Calculated properties

K2S2 (potassium disulfide) (P-62m) by HSEsol -> E_form -1.0 eV/atom [observed: formation enthalpy -432 kJ/mol, or -1.12 eV/atom (powder, 298.15 K, National Bureau of Standards selected value from evaluated thermochemical measurements)]
Zn2AcGeSi (P4/nmm) by r²SCAN+rVV10 -> E_form -0.5 eV/atom
cobaltite (cobalt arsenic sulfide) by HSE -> calculated minimum direct energy gap 2.12 eV
K2ZnP2O7 (potassium zinc pyrophosphate) (P42/mnm) by r²SCAN+rVV10 -> E_form -2.4 eV/atom
U2Ni2Mg4O11 (I4/mmm) by r²SCAN+U -> magnetization M 0.0 μB per atom
Pb4RhCs3 (P4/mmm) by r²SCAN -> E_form -0.3 eV/atom
HgCdTe2 (Pbam) by r²SCAN+rVV10 -> bulk modulus K 25 GPa
K3NiO4 (P-1) by r²SCAN+U -> E_form -1.2 eV/atom
KMnSe2O8 (P-1) by a test of r²SCAN's magnetic order (no splitting calculated) -> average altermagnetic spin splitting (HSE06) 0.000 eV
RhKI4 (P2/c) by r²SCAN+rVV10 -> ρ_calc 4.78 g/cc, cohesive energy of the solid 2.76 eV/atom
Sr2H3Br (P-3m1) by HSE -> calculated minimum direct energy gap 3.07 eV
CuIr3Tm2 (R-3m) by GGA-PBEsol -> f-electron excitation energy to the unoccupied bands in the Hubbard-I approximation 4.4 eV
RhRbS2 (R-3m) by GGA-PBE -> E_form -0.7 eV/atom
NpB2O6 (C2) by r²SCAN+rVV10 -> bulk modulus K 54 GPa
Ni2SiAs (P21/m) by r²SCAN -> mean atomic volume 13 A^3/atom
Fe2GeSi (P21) by r²SCAN -> ρ_calc 7.43 g/cc, decomposition energy (negative if stable) 118 meV per atom, cohesive energy of the solid 4.52 eV/atom, DOS(EF) 0.38 per eV per atom